| Formula | Space group | System | Method | Remark | Result | lab value |
|---|---|---|---|---|---|---|
| B3PAsSb | Cm | -1.6% uniaxial strain along [100] | r2SCAN | - | atomic volume 14 Å³ per atom | - |
| W2GeSi | Fm-3m | - | MACE-MPA-0 (machine-learned potential) | - | atomic volume 15 Å³ per atom | - |
| Mg4GeSiO8 | P3m1 | - | PET-OMAD-S+D3(BJ) (machine-learned potential) | without LO-TO splitting | highest Γ-point phonon frequency 945 1/cm | - |
| CsGeO6I | P312 | on the lattice of RbGeO6I | MS0 | - | calculated band-gap energy 3.1 eV | - |
| Mg8SeSTe6 | Pm | +1% uniaxial strain along [010] | HSE06 | - | maximum distance from Se to its first-shell neighbors 2.591 angstrom; mean strain normal to the load axis -0.344 % | - |
| VClBr3 | Pmn21 | - | HSE06+D3(BJ) | - | calculated band-gap energy 1.9 eV | - |
| In3GaSe3S | R3m | at 3 GPa | rVV10 | without LO-TO splitting | highest Γ-point phonon frequency 272 1/cm | - |
| SrAg2PbS4 | I-42m | -1.5% uniaxial strain along [100] | PBEsol | - | density of states within about 0.2 eV of the Fermi energy 0.519 states/eV per atom; E_strain 1.204 meV per atom; uniaxial normal stress (compression negative) -1.159 GPa | - |
| cadmium pyroantimonate | C2/m | - | PBEsol | - | direction-averaged hole mass m_h (harmonic mean) 2.027 m_e; G_VRH 23.31 GPa; modulus of elasticity (Hill average) 63.88 GPa; VRH Poisson's ratio 0.370; v_L (polycrystal) 4.494 km s⁻¹ | - |
| In3Al2N3As2 | R3m | - | PBEsol | - | enthalpy of formation -0.1 eV per atom | - |
| Y2LuGaN | P4/mmm | - | PET-MAD-S 1.6 (machine-learned potential) | without LO-TO splitting | highest Γ-point phonon frequency 414 1/cm | - |
| barium fluorosilicate | R-3m | - | HISS | - | atomic volume 13 Å³ per atom | volume = 13.08 Å³/atom (diffraction) |
| chalcopyrite CuAlS2 | I-42d | +3% uniaxial strain along [001] | PBEsol | - | atomic volume 18 Å³ per atom | unstrained CuAlS2 (I-42d): volume = 18.57 Å³/atom (diffraction) |
| NbMo2CrO6 | R3 | - | r2SCAN+rVV10 | doubtful | density of states within about 0.2 eV of the Fermi energy 0.174 states/eV per atom; spin polarization near the Fermi level -99.36 %; largest single-site spin moment (m_max) 2.326 μ_B | - |
| Sc3Cu2Zn | P4/mmm | -0.5% uniaxial strain along [110] | MACE-MPA-0 (machine-learned potential) | - | atomic volume 18 Å³ per atom | - |
| RhPtCu2Te8 | C2/m | - | PET-OMat-S (machine-learned potential) | - | G_VRH 19.73 GPa; modulus of elasticity (Hill average) 48.58 GPa; ω_max(Γ) of the simulation cell 197.4 1/cm; mixing enthalpy with respect to P2/m PtCuTe4 and P2/m RhCuTe4 -0.875 meV per atom; VRH Poisson's ratio 0.231; v_L (polycrystal) 2.683 km s⁻¹ | - |